{"formula": "YIn5N6", "sg": "No. 164", "xc": "LDA", "mean atomic volume [Å^3/atom]": 12.7}
{"formula": "CGeSi4", "sg": "No. 44", "xc": "GGA-PBEsol", "mean atomic volume [Å^3/atom]": 16.7}
{"formula": "W3VSe2Te6", "sg": "No. 6", "xc": "rev-vdW-DF2", "mean atomic volume [Å^3/atom]": 25.1}
{"formula": "LaAu", "sg": "No. 63", "case": "at a pressure of 0.5 GPa", "xc": "WC", "mean atomic volume [Å^3/atom]": 26.1}
{"formula": "silver aluminum ditelluride", "sg": "No. 164", "case": "+3% biaxial strain parallel to (0001)", "experimental value": "unstrained AgAlTe2 (I-42d): volume = 29.31 Å³/atom (diffraction)", "xc": "PW91", "mean atomic volume [Å^3/atom]": 26.1}
{"formula": "γ-magnesium silver antimonide", "case": "-1.2% biaxial strain parallel to (001)", "experimental value": "unstrained MgAgSb (I-4c2): volume = 22.27 Å³/atom (diffraction)", "xc": "GGA-PBEsol", "mean atomic volume [Å^3/atom]": 22.4}
{"formula": "Cd2Zn3O5", "sg": "No. 160", "xc": "LDA", "mean atomic volume [Å^3/atom]": 13.0}
{"formula": "CsInNb2O7", "sg": "P4/mmm", "xc": "MACE-MPA-0 (machine-learned potential)", "mean atomic volume [Å^3/atom]": 16.4}
{"formula": "CaTi2SnO6", "sg": "No. 225", "xc": "GGA-PBE", "mean atomic volume [Å^3/atom]": 12.0}
{"formula": "AlB2Sb3", "sg": "P3m1", "xc": "PBE+D3(BJ)", "mean atomic volume [Å^3/atom]": 19.5}
{"formula": "Eu2MgMoO6", "sg": "No. 225", "xc": "PBE+U", "mean atomic volume [Å^3/atom]": 12.6}
{"formula": "InBN2", "sg": "No. 156", "xc": "LDA", "mean atomic volume [Å^3/atom]": 10.0}
{"formula": "Ni2AsSb", "sg": "No. 187", "case": "at a pressure of 4 GPa", "xc": "SevenNet-l3i5 (machine-learned potential)", "mean atomic volume [Å^3/atom]": 15.6}
{"formula": "Li4Fe3CoO8", "sg": "No. 166", "xc": "GGA-PBEsol", "mean atomic volume [Å^3/atom]": 8.6}
{"formula": "RbAu3Se2", "sg": "No. 164", "case": "-0.75% axial strain in the [0001] direction", "experimental value": "unstrained RbAu3Se2 (P-3m1): volume = 28.17 Å³/atom (diffraction)", "xc": "WC", "mean atomic volume [Å^3/atom]": 27.8}
{"formula": "CaSrHfZrO6", "sg": "F-43m", "xc": "GGA-PBEsol", "mean atomic volume [Å^3/atom]": 13.8}
{"formula": "columbium carbide", "sg": "No. 194", "experimental value": "NbC (Fm-3m): volume = 11.16 Å³/atom (diffraction)", "xc": "vdW-DF2", "mean atomic volume [Å^3/atom]": 14.1}
{"formula": "fcc titanium", "case": "+0.8% axial strain in the [110] direction", "experimental value": "unstrained Ti (P63/mmc): volume = 17.64 Å³/atom (diffraction)", "xc": "GFN1-xTB (tight binding)", "mean atomic volume [Å^3/atom]": 18.4}
{"formula": "Ru2Co2Cu3Al7", "sg": "No. 99", "case": "at a pressure of 9 GPa", "xc": "PET-OMat-S (machine-learned potential)", "mean atomic volume [Å^3/atom]": 12.2}
{"formula": "RbKAl2H8", "sg": "Cmmm", "xc": "GGA-PBEsol", "mean atomic volume [Å^3/atom]": 11.8}
{"formula": "Lu2MgSnO6", "sg": "No. 123", "xc": "GGA-PBEsol", "mean atomic volume [Å^3/atom]": 11.8}
{"formula": "InTl4AlSb6", "sg": "No. 8", "xc": "GGA-PBE", "mean atomic volume [Å^3/atom]": 37.0}
{"formula": "orthorhombic niobyl phosphate", "sg": "No. 62", "experimental value": "volume = 14.25 Å³/atom (diffraction)", "xc": "MACE-MPA-0+D3(BJ) (machine-learned potential)", "mean atomic volume [Å^3/atom]": 15.1}
{"formula": "CdZnS2", "sg": "No. 46", "xc": "r²SCAN", "mean atomic volume [Å^3/atom]": 22.4}
{"formula": "MgLaScO4", "sg": "No. 107", "xc": "SevenNet-l3i5 (machine-learned potential)", "mean atomic volume [Å^3/atom]": 12.6}
{"formula": "Ge9Si", "sg": "I-4m2", "xc": "Tersoff (force field)", "mean atomic volume [Å^3/atom]": 22.3}
{"formula": "RbKCa2F6", "sg": "No. 225", "xc": "PET-OMat-S (machine-learned potential)", "mean atomic volume [Å^3/atom]": 18.2}
{"formula": "In4Sn3Pb", "sg": "No. 121", "xc": "RPBE", "mean atomic volume [Å^3/atom]": 30.4}
{"formula": "MgZn3Te4", "sg": "No. 38", "case": "+0.75% biaxial strain parallel to (001)", "xc": "PET-OMat-S (machine-learned potential)", "mean atomic volume [Å^3/atom]": 31.0}
{"formula": "AlB3N4", "sg": "No. 44", "xc": "GFN1-xTB (tight binding)", "remark": "doubtful: it relaxed to a cell whose proportions differ from the given one's by over 8%", "mean atomic volume [Å^3/atom]": 11.5}
{"formula": "TiSi", "sg": "Cmmm", "xc": "GGA-PBEsol", "mean atomic volume [Å^3/atom]": 14.1}
{"formula": "δ2-molybdenum mononitride", "case": "at a pressure of 7.5 GPa", "experimental value": "MoN (P63mc) at ambient pressure: volume = 10.01 Å³/atom (diffraction)", "xc": "r2SCAN+rVV10", "mean atomic volume [Å^3/atom]": 9.7}